First-principles data

Task: estimate the DFT (PBEsol) result for Zr$_{3}$Mo$_{2}$N$_{5}$ (space group R-3m) (at 4 GPa).
Answer: volume per atom 11 A^3/atom

Task: estimate the r2SCAN meta-GGA result for B4SnZn (space group Pmmm, No. 47) (under an applied pressure of 4 GPa).
Answer: volume per atom 10 A^3/atom

In the lab, unstrained LiAlO2 (P41212) shows a volume of 10.43 Å³/atom (345 K, diffraction).
Task: estimate the PBE+D3(BJ) result for α-LiAlO$_{2}$ (+1% biaxial strain parallel to (0001)).
Answer: volume per atom 8 A^3/atom

Q: What does WC give for Cs2I6Pd (space group I4/mmm, No. 139) ((001)-plane biaxial strain: -1%)?
A: The volume per atom is 38 A^3/atom.

Task: estimate the MACE-MPA-0 (machine-learned potential) result for ordered Hf$_{0.5}$Zr$_{0.5}$O$_{2}$ (space group P-4m2) (-1.2% biaxial strain parallel to (001)).
Answer: volume per atom 11 A^3/atom

Experiment gives AuBe (P213) a volume of 12.71 Å³/atom (diffraction).
Task: estimate the DFT (PBE) result for AuBe (space group R-3m).
Answer: volume per atom 13 A^3/atom

Task: estimate the MACE-MPA-0 (machine-learned potential) result for TiSiO$_{4}$ (space group Cmmm).
Answer: volume per atom 9 A^3/atom

Task: estimate the DFT (PBEsol) result for BaCaZr$_{2}$O$_{6}$ (space group Amm2).
Answer: volume per atom 14 A^3/atom

Task: estimate the PBE+D3(BJ) result for HfMo2ReS8 (space group P3m1).
Answer: volume per atom 18 A^3/atom

Q: What does PBE+D3(BJ) give for ordered Si$_{1.5}$Ge$_{1.5}$N$_{4}$ (space group R3) (uniaxial strain ε = +3% along [0001])?
A: The volume per atom is 11 A^3/atom.

Q: What does DFT (PBE) give for HfNbC$_{2}$ (space group P-6m2)?
A: The volume per atom is 12 A^3/atom.

Experiment gives unstrained NaNbO3 (Pbcm) a volume of 11.88 Å³/atom (diffraction).
Task: estimate the PET-OMat-S (machine-learned potential) result for NaNbO$_{3}$ (space group Amm2) (uniaxial strain ε = -3% along [010]).
Answer: volume per atom 13 A^3/atom

Q: What does DFT (PBE) give for ScIn$_{2}$GaN$_{4}$ (space group Cmmm) (+1.2% biaxial strain parallel to (001))?
A: The volume per atom is 12 A^3/atom.

Task: estimate the DFT (PBEsol) result for SrYCo$_{4}$C$_{4}$ (space group F222).
Answer: volume per atom 11 A^3/atom

Q: What does RPBE give for ordered Ge$_{0.5}$Si$_{0.5}$O$_{2}$ (space group Cmmm) (-2% biaxial strain parallel to (100))?
A: The volume per atom is 9 A^3/atom.

Task: estimate the PET-OMat-S (machine-learned potential) result for CoNi2WO6 (space group R3) (at 2 GPa).
Answer: volume per atom 11 A^3/atom